{"compound": "Ba2Cu2Se3", "space_group": "P-1", "method": "r2SCAN", "cell volume per atom [Å^3/atom]": 31}
{"compound": "Mn3SiB(21-30) slab", "space_group": "P-6m2", "method": "r2SCAN", "surface formation energy [J/m^2]": 1.8}
{"compound": "WSeF2", "space_group": "P2/m", "method": "r2SCAN+U+rVV10", "theoretical density [g/cm^3]": 5.56, "energy relative to competing phases [meV atom⁻¹]": 314}
{"compound": "Cd2TeS", "space_group": "I-42d", "method": "r2SCAN+rVV10", "magnetic moment per atom [μ_B/atom]": 0.0}
{"compound": "Mn3SbAs", "space_group": "P3m1", "method": "HSE06+D3", "magnetic moment per atom [μ_B/atom]": 0.0}
{"compound": "NbV7O8", "space_group": "Cmm2", "method": "HSE06", "cell volume per atom [Å^3/atom]": 10}
{"compound": "GaMoTe2", "space_group": "Pnnm", "method": "r2SCAN+rVV10", "cell volume per atom [Å^3/atom]": 26}
{"compound": "GaGe3N5", "space_group": "Pm", "system": "non-spin-polarized", "method": "r2SCAN", "theoretical density [g/cm^3]": 5.47, "energy of cohesion [eV/atom]": 4.46}
{"compound": "γ-manganese(III) oxide hydroxide", "experimental value": "bulk modulus 91 GPa (powder, high-pressure X-ray diffraction to 10.1 GPa)", "method": "r2SCAN+U", "compression modulus [GPa]": 109}
{"compound": "FeSnAs", "space_group": "P213", "method": "r2SCAN+rVV10", "formation energy from the elements [eV/atom]": 0.2}
{"compound": "LaVAl2", "space_group": "C2/m", "method": "r2SCAN", "theoretical density [g/cm^3]": 4.86, "energy relative to competing phases [meV atom⁻¹]": 120, "energy of cohesion [eV/atom]": 4.27, "total density of states (TDOS) at E_F [per eV per atom]": 0.56}
{"compound": "Ca5VP4", "space_group": "C2/m", "method": "r2SCAN", "cell volume per atom [Å^3/atom]": 25}
{"compound": "Zr2Re3Zn(0001) slab", "space_group": "P63/mmc", "method": "r2SCAN", "surface formation energy [J/m^2]": 2.4}
{"compound": "Sc2O2(SeO3)", "space_group": "P-1", "method": "r2SCAN+rVV10", "magnetic moment per atom [μ_B/atom]": 0.0}
{"compound": "Ni4GaAl2", "space_group": "I4/mmm", "method": "r2SCAN", "magnetic moment per atom [μ_B/atom]": 0.0}
{"compound": "VPd5", "space_group": "P4/mmm", "system": "double counting: fixed, bands: pbesol, kelvin: 600", "method": "PBEsol+DMFT at 600 K with a fixed double counting", "smaller of the magnetic-ion shares of the valence and conduction band edge states in DMFT, taken as 0 when no gap exists or a wide band sets it [%]": 0.00}
{"compound": "CaMoO3", "space_group": "Pnma", "experimental value": "formation enthalpy -296 kcal/mol (298 K)", "method": "r2SCAN+rVV10", "formation energy from the elements [eV/atom]": -2.7}
{"compound": "Pd2AuGaO5", "space_group": "C2/m", "method": "r2SCAN+rVV10", "cell volume per atom [Å^3/atom]": 12}
{"compound": "SrSc2TiS6", "space_group": "P-31m", "method": "r2SCAN", "theoretical density [g/cm^3]": 2.78, "energy of cohesion [eV/atom]": 5.27}
{"compound": "Li2NiGeO4", "space_group": "Imma", "method": "r2SCAN+U", "magnetic moment per atom [μ_B/atom]": 0.0}
{"compound": "FeAl3N4", "space_group": "P-42m", "method": "r2SCAN", "formation energy from the elements [eV/atom]": -1.2}
{"compound": "ThScPt2", "space_group": "Fm-3m", "method": "r2SCAN", "cell volume per atom [Å^3/atom]": 21}
{"compound": "Ca2SnI3", "space_group": "P-3m1", "method": "HSE06", "computed electronic band gap [eV]": 1.2}
{"compound": "Nb2Mn2Fe2Si5", "space_group": "Ibam", "system": "double counting: fixed, kelvin: 600", "method": "PBEsol+DMFT at 600 K with a fixed double counting", "smaller of the magnetic-ion shares of the valence and conduction band edge states in DMFT, taken as 0 when no gap exists or a wide band sets it [%]": 0.00}
{"compound": "YCo4Si2", "space_group": "P42/mnm", "method": "r2SCAN", "remark": "the magnetic order is undecided", "magnetic moment per atom [μ_B/atom]": 0.8}
{"compound": "Cu2BeGeSe4", "space_group": "I-4", "method": "r2SCAN+rVV10", "formation energy from the elements [eV/atom]": -0.5}
{"compound": "Mg3PN", "space_group": "Pm-3m", "method": "r2SCAN", "magnetic moment per atom [μ_B/atom]": 0.0}
{"compound": "SiTe3", "space_group": "C2", "method": "the learned potential PET-MAD, at its own relaxed structure and not DFT's", "MLIP-relaxed volume [Å^3/atom]": 39.51, "MLIP formation energy (MLIP-relaxed structures) [eV/atom]": -0.051, "energy relative to competing phases from a machine-learning potential at its own optimized geometries [meV atom⁻¹]": 45}
{"compound": "Na10CaIn8TiS20", "space_group": "P2/m", "system": "start: r²SCAN", "method": "derived from DFT (r2SCAN)", "starting DFT (r2SCAN) gap for G0W0 [eV]": 0.96}
{"compound": "NbAs", "space_group": "I41md", "system": "(105) surface", "method": "r2SCAN", "surface formation energy [J/m^2]": 2.0}
{"compound": "CoGaAl", "space_group": "Cmcm", "method": "r2SCAN", "formation energy from the elements [eV/atom]": -0.3}
{"compound": "MoBr2F", "space_group": "C2/c", "method": "r2SCAN+U+rVV10", "magnetic moment per atom [μ_B/atom]": 0.0}